{"compound": "Cd4Zn4STe7", "space_group": "Cm", "method": "PBE", "volume [Å³ per atom]": 31.4}
{"compound": "Ag₂InSn", "space_group": "P4/mmm, No. 123", "method": "PBEsol", "lattice constant a [Å]": 4.383, "lattice constant c [Å]": 4.239, "density [g/cm³]": 9.162, "mean distance to the nearest neighbour [Å]": 3.049, "shortest distance from Ag to its first shell of neighbours [Å]": 3.049, "longest distance from Ag to its first shell of neighbours [Å]": 3.099}
{"compound": "AuGaSeTe", "space_group": "P3m1, No. 156", "system": "at 2 GPa", "method": "PBE", "density of states within about 0.2 eV of the Fermi level [states/eV per atom]": 0.210, "mean Fermi velocity [10⁵ m/s]": 2.871}
{"compound": "CuCo₆", "space_group": "Cmcm, No. 63", "method": "MS2", "net moment [μB per atom]": 1.53}
{"compound": "ZnSnSeTe", "space_group": "P6̄m2, No. 187", "method": "LDA", "remark": "doubtful: it relaxed to a cell whose proportions differ from the given one's by over 8%", "energy of formation [eV per atom]": -0.05}
{"compound": "HgGaSn2O6", "space_group": "R3", "system": "+1% biaxial strain in the (0001) plane", "method": "CHGNet 0.3.0 (machine-learned potential)", "volume [Å³ per atom]": 12.9}
{"compound": "InVN₂Cl₂", "space_group": "Cm, No. 8", "method": "LDA", "calculated band gap [eV]": 1.20}
{"compound": "Sr2PbTiO6", "space_group": "P4mm", "system": "+1.5% shear strain between [110] and [001]", "method": "PBE", "hole mass (harmonic mean over directions) [m_e]": 1.551, "energy relative to the unstrained cell [meV/atom]": 0.342, "shear stress [GPa]": 0.482}
{"compound": "BaTaNb2O6", "space_group": "Cm", "method": "LDA", "energy of formation [eV per atom]": -2.68}
{"compound": "NbPt₂Si₃", "space_group": "Pmc2₁, No. 26", "method": "PET-OMat-S (machine-learned potential)", "remark": "without LO-TO splitting", "top optical phonon [cm⁻¹]": 391}
{"compound": "GaAl4P5", "space_group": "Imm2", "system": "at 0.5 GPa", "method": "PBE", "volume [Å³ per atom]": 20.8}
{"compound": "TaNb₅N₆", "space_group": "Pmm2, No. 25", "system": "-1% biaxial strain in the (100) plane", "method": "PBEsol", "volume [Å³ per atom]": 10.5}
{"compound": "Ga₅AlSb₆", "space_group": "P3m1, No. 156", "method": "PET-OMAD-S (machine-learned potential)", "energy of formation [eV per atom]": -0.12}
{"compound": "Ca₂TiSnO₆", "space_group": "P4/mmm, No. 123", "system": "at 9 GPa", "method": "r2SCAN", "remark": "doubtful", "hole mass (harmonic mean over directions) [m_e]": 1.088}
{"compound": "MgGeTi2O6", "space_group": "R3", "method": "rev-vdW-DF2", "remark": "doubtful", "mean electron mass [electron masses]": 2.50}
{"compound": "MnS (manganese(II) sulfide)", "space_group": "P6₃/mmc, No. 194", "observed": "MnS (F-43m): volume = 21.95 Å³/atom (diffraction)", "method": "LDA", "volume [Å³ per atom]": 13.3}